ordered Sc0.5Ga0.5N (Pmc2_1) by LDA => average volume per atom 12 Å³ per atom
LaFePtGe2 (I-4m2), +3% biaxial strain in the (001) plane, other dimensions held by PBE => magnetic moment per atom 0.5 μ_B/atom
Bi3Sb (R3m), +0.5% biaxial strain in the (0001) plane by PBEsol (remark: without LO-TO splitting) => highest phonon wavenumber at q = 0 (without LO–TO splitting) 128 cm⁻¹
ordered Sc0.2Ga0.4Al0.4N (R3m) by SCAN => electron effective mass 0.25 m_e
ordered MoS1.25Se0.25Te0.5 (Cm), +1.5% biaxial strain in the (100) plane by PBE+rVV10L => calculated band gap 0.4 eV
ordered Mg0.25Cd0.5Zn0.25Te (I-4) by PET-OMat-S (machine-learned potential) => average volume per atom 34 Å³ per atom
Ba2ZnB6O12 (R-3) by PBE => formation energy per atom -2.5 eV/atom
ordered Ga0.75Al0.25As (P3m1), +1.2% uniaxial strain along [0001] by LDA => strain energy Es 1.485 meV atom⁻¹, uniaxial stress (+ tensile, − compressive) 1.786 GPa
Ga2AlN3 (P3m1), -0.5% biaxial strain in the (0001) plane by MACE-MPA-0 (machine-learned potential) => average volume per atom 11 Å³ per atom
TiO2 (P3_121) by LDA => electron effective mass 1.16 m_e; vs observed: TiO2 (anatase, I41/amd): electron mass 1 m_e (approximate)
ordered Ba0.5Ca0.5TiO3 (P4/mmm), +1% uniaxial strain along [110] by PET-OMAD-S (machine-learned potential) => average volume per atom 12 Å³ per atom
RbLiSO (P3m1) by PBE => calculated minimum direct band gap 0.900 eV
Zr3GeO8 (Immm) by PBE => minimum optical phonon frequency ω_min at the Γ point (imaginary modes negative) 57.94 cm⁻¹
ordered Ta0.5Nb0.5As (Imm2), +0.5% biaxial strain in the (001) plane by r²SCAN => strain energy Es 0.842 meV atom⁻¹, average in-plane stress (tensile positive) 1.692 GPa
Fe2AlB2 (Cmmm) by PBE (remark: doubtful) => density of states within about 0.2 eV of the Fermi energy 0.388 states/eV per atom, spin polarization near EF -5.68 %
A15 V3Ge (Pm-3n), +0.75% uniaxial strain along [001] by PET-OMat-S (machine-learned potential) => average volume per atom 14 Å³ per atom; vs observed: unstrained V3Ge (Pm-3n): volume 13.55 Å³/atom (diffraction)
Cd2ZnSeTe2 (Imm2) by PBE => hole effective mass mh* harmonically averaged over directions 0.140 m_e
Pb2SnSeTe2 (Imm2), +1.6% biaxial strain in the (010) plane by r²SCAN => unit-cell edge length a 4.563 Å, unit cell dimension b 6.355 Å, c 13.82 Å, density 7.185 g/cm^3, ⟨dNN⟩ 3.065 Å, minimum first-shell distance around Sn 3.077 Å
Pb3HfSn2S9 (Cmmm) by PBEsol (remark: doubtful) => density of states within about 0.4 eV of the Fermi energy 0.280 states/eV per atom
Fe4N (P-43m) by PBEsol => average volume per atom 10 Å³ per atom; vs observed: volume 10.89 Å³/atom (diffraction)
PdNiBi2 (P-3m1) by vdW-DF-C09 => density of states within about 0.2 eV of the Fermi energy 0.607 states/eV per atom, average band velocity magnitude at EF 6.394 10⁵ m/s
CdBe4SSe4 (Imm2) by PET-OMat-S (machine-learned potential) => minimum optical phonon frequency ω_min at the Γ point (imaginary modes negative) 53.96 cm⁻¹
ordered HgS0.5Se0.5 (R3m) by PBEsol => density 7.788 g/cm^3, unit-cell edge length a 4.255 Å, average nearest-neighbor distance at the 4-coordinate Hg site 2.609 Å
Sr2BiVO6 (I4mm) by PBE+U => largest atomic spin magnetic moment 0.000 μ_B
Fe3CoNi8 (Pmmm) by EAM (force field) (remark: without LO-TO splitting) => highest phonon wavenumber at q = 0 (without LO–TO splitting) 311 cm⁻¹
Sr3Nb2SnO9 (P4/mmm) by SevenNet-l3i5 (machine-learned potential) => VRH shear modulus G 72.03 GPa, aggregate Young's modulus Y (VRH) 187.2 GPa, single-crystal elastic constant C11 314.7 GPa, single-crystal elastic constant C12 79.04 GPa, single-crystal elastic constant C13 84.56 GPa, single-crystal elastic constant C33 277.0 GPa
MgSnO2 (P4/nmm) by SCAN => calculated band gap 1.8 eV
Li2PtGa (F-43m) by LDA => calculated band gap 0.0 eV
TaNiSi (F-43m) by LDA => density of states within about 0.2 eV of the Fermi energy 0.714 states/eV per atom, average band velocity magnitude at EF 3.904 10⁵ m/s
MgAg2 (Fd-3m) by rVV10 => compression modulus 70 GPa
Tl2ClI (Amm2), -3% uniaxial strain along [100] by MACE-MPA-0 (machine-learned potential) => strain energy Es 1.288 meV atom⁻¹, uniaxial stress (+ tensile, − compressive) -0.345 GPa
ScTaO4 (P-4m2) by PBE => formation energy per atom -3.1 eV/atom